Calculated properties

DFT-LDA run on cubic perovskite thallium manganese trichloride (space group Pm3̄m) finished: shear modulus (isotropic average) = 21.7 GPa, isotropic modulus of elasticity E = 56.5 GPa, orientation-averaged Poisson's ratio = 0.304, second-order elastic constant C11 = 81.6 GPa, second-order elastic constant C12 = 31.1 GPa, second-order elastic constant C13 = 31.1 GPa
r²SCAN+D4 run on zircon (ZrSiO₄) finished: bulk modulus = 229 GPa; vs observed: bulk modulus 227 GPa (zircon, tetragonal, single crystal, high-pressure single-crystal XRD)
revPBE run on HoPt2 (space group Fd-3m) finished: lattice constant a = 7.710 angstrom; vs observed: a = 7.591 Å (powder X-ray diffraction)
AM05 run on hcp cadmium metal (space group P6₃/mmc) finished: longitudinal wave velocity v_l = 3.17 km/s, shear wave velocity = 1.72 km/s, Debye temperature = 199 K; vs observed: longitudinal speed of sound 2.8 km/s, transverse speed of sound 1500 m/s (from measured elastic properties), Debye temperature 165 K (calorimetric, heat capacity fit)
revPBE run on rock-salt calcia finished: second-order elastic constant C33 = 181 GPa, second-order elastic constant C44 = 74.1 GPa, second-order elastic constant C66 = 74.1 GPa; vs observed: C44 81 GPa (NaCl type, single crystal, 298 K)
HSE06+D3 run on Zr2Ga (space group I4/mcm) finished: ΔE_f = -0.56 eV atom⁻¹; vs observed: formation enthalpy -160.2 kJ/mol, or -0.5535 eV/atom (powder, high-temperature direct synthesis calorimetry)
BLYP run on chalcopyrite CuTlSe₂ finished: lattice constant a = 6.114 angstrom, lattice constant c = 12.315 angstrom; vs observed: a = 5.832, c = 11.63 Å (chalcopyrite)
r²SCAN+D4 run on D022 titanium trialuminide (space group I4/mmm) finished: ΔE_f = -0.43 eV atom⁻¹; vs observed: formation enthalpy -148 kJ/mol (at 298 K, by direct reaction calorimetry)